DFT results

aqueous conversion of [Ag(NO3)(H2O)3] (distorted tetrahedral, singlet, ligand bound by 1 O) to [Ag(NO3)(H2O)] (linear, singlet, ligand bound by 1 O), balanced by liquid water; ligand, in any protonation state: nitrate by ωB97M-V/SMD//B3LYP-D4 with no outer waters (remark: not checked against measurements) -> standard Gibbs energy change at 25 °C -6.1 kJ/mol
monoclinic HfO₂(001) film on an amorphous SiO₂ substrate, O atom (bonded to 2 Si at 1.59 to 1.79 Å with an angle of 134°; 2.3 Å from the defect's centre; 4.1 Å into the amorphous SiO2 from the interface) at interstitial H (charge -1; 5.2 Å into the amorphous SiO2 from the interface) in a stack by PBEsol ΔSCF on HSE06 geometries (remark: atoms' shifts narrowly missed their lab check; one small model of the interface; includes this model's interface dipole) -> core-level O 1s binding-energy shift (relative to the mean line inside the monoclinic HfO2 without the defect) -0.61 eV, initial-state part of the O 1s shift (relative to the mean line inside the monoclinic HfO2 without the defect) -1.92 eV, final-state (screening) part of the O 1s shift (relative to the mean line inside the monoclinic HfO2 without the defect) 1.31 eV
oxygen vacancy in 10:1:1 amorphous In-Ga-Zn oxide (In:Ga:Zn cation ratio), sample #1, 177 atoms by HISS + transition-state theory with r2SCAN prefactors (remark: a learned potential made the glass; not checked against measurements) -> log10 of the defect's diffusivity in cm²/s (charge +2, at 100 °C) -21.1, log10 of the defect's diffusivity in cm²/s (charge +2, at 200 °C) -16.7, log10 of the defect's diffusivity in cm²/s (charge +2, at 300 °C) -13.8, log10 of the defect's diffusivity in cm²/s (charge +2, at 400 °C) -11.9
cyclo[CH₂CH₂CH₂CHCH₂CH₂CHCH](ads) on Ru(0001) by optB88-vdW//rev-vdW-DF2 (remark: the same calculation in rev-vdW-DF2 missed its lab check) -> formation energy (against CH4(g) and H2(g)) 5.72 eV
Σ25 (430)[001] symmetric tilt grain boundary in fcc Al by r²SCAN (remark: this method missed its lab check) -> grain boundary energy 0.522 J/m², excess volume per area 0.31 Å
the gas-phase ligand exchange Ta((CH3)3CN)(N(CH3)2)3 + Si2H6 → TaH((CH3)3CN)(N(CH3)2)2 + CH3N(CH3)SiH2SiH3 by ωB97M-V//ωB97X-D3(BJ) (remark: not checked against measurements; the saddle lies below the separated products) -> activation enthalpy at 298 K (from separated reactants, singlet path) 25.9 kJ/mol
gaseous AsFCl⁻, singlet, anion of: chlorofluoroarsenic by ωB97X-D3(BJ) -> harmonic wavenumber (mode 1 of 3 in ascending order) 183 cm-1, harmonic wavenumber (mode 2 of 3 in ascending order) 336 cm-1, harmonic wavenumber (mode 3 of 3 in ascending order) 568 cm-1
amorphous SiO₂ with 4.1 OH/nm², NH3 adsorbed on a full inhibitor layer of (dimethylamino)trimethylsilane (bound by SiMe3(NMe2) + H* → SiC3H9* + C2H7N; 2.8 per nm²), surface cell area 1.45 nm² by optB88-vdW//r2SCAN+rVV10 (remark: r2SCAN+rVV10 missed its lab check on layers' densities and losses; one patch of a glass that a learned potential made; the slab has a lower form) -> molecular adsorption energy (negative if bound) -0.39 eV
amorphous InGaZnO₄ generated with a cooling rate of 3 K/ps, Zn atom (bonded to 4 O; to 5 O without the defect; 2.54 Å from the defect) at interstitial H (charge -1; as a hydroxyl; nearest metals Ga at 2.3 Å, Zn at 2.5 Å, Zn at 2.6 Å, In at 3.0 Å and Zn at 3.1 Å) by HSE06 on r2SCAN geometries (remark: such values missed their lab check; a learned potential made the glass; it may ionize in a larger cell; metals trap two of the electrons, and in HSE06 such forms are almost never as stable as charge +1) -> quadrupole coupling C_Q of ⁶⁷Zn -37.1 MHz
cubic Mo [Im3̄m], (311) surface, stepped surface with (211) terraces, unreconstructed by r2SCAN+rVV10 on rescaled PBEsol geometries (remark: not checked against measurements) -> surface energy 3.7 J/m2; vs experimental value: Mo (Im-3m): mean surface energy 3 J/m²
gas-phase dissociative electron attachment e⁻ + GaHEt2 → GaHEt⁻ + C2H5 by CCSD(T)//ωB97X-D3(BJ) (remark: not checked against measurements) -> thermochemical threshold energy at 0 K 1.93 eV
AlCl₃ on fluorinated monoclinic ZrO₂(001) with F_br at 7.5 nm⁻², molecularly adsorbed at 0.93 per nm² by rev-vdW-DF2//r2SCAN+rVV10 (remark: not checked against measurements) -> adsorption energy (against half a free Al2Cl6 molecule) -1.31 eV
Cl⁻ + TaCl₃(OCH₂CF₃)⁺ ion-pair channel of gas-phase TaCl₄(OCH₂CF₃) under electron impact by ωB97M-V//ωB97X-D3(BJ) (remark: not checked against measurements) -> thermochemical threshold energy at 0 K 6.95 eV
4H-SiC (P63mc) doped with tellurium to 1.0×10²¹ cm⁻³ (2.08% of the carbon sites), periodic array of neutral dopants, site beside 4 Si (hexagonal), at the undoped r2SCAN lattice, site symmetry m, no spin-orbit coupling by r²SCAN (remark: not checked against measurements; another form is close in energy, and other methods may prefer it; the conduction band edge is ill-defined) -> shift on doping of the lowest level into which the conduction band edge splits -1.037 eV, spectral weight of the lowest level into which the conduction band edge splits 15 %, shift on doping of the second-lowest level into which the conduction band edge splits -0.145 eV, spectral weight of the second-lowest level into which the conduction band edge splits 14 %, shift on doping of the third-lowest level into which the conduction band edge splits -0.032 eV, spectral weight of the third-lowest level into which the conduction band edge splits 54 %
monoclinic (P21/c) Hf₀.₅Zr₀.₅O₂ with Al on 3.12% and Ga on 3.12% of cation sites and compensating vacancies on 1.56% of O sites, fully relaxed, single Hf₁₅Zr₁₅AlGaO₆₃ SQS by r2SCAN+rVV10 -> mean Bader charge of Al 2.60 e, mean Bader charge of Hf 2.72 e, mean Bader charge of Zr 2.68 e, mean Bader charge of Ga 1.97 e, mean Bader charge of O -1.36 e
cyclo[CH₂CH₂CH₂CHCH₂CH₂CHCH](ads) on Cu(111) by r2SCAN+rVV10//rev-vdW-DF2 (remark: the same calculation in rev-vdW-DF2 missed its lab check) -> formation energy (against CH4(g) and H2(g)) 8.01 eV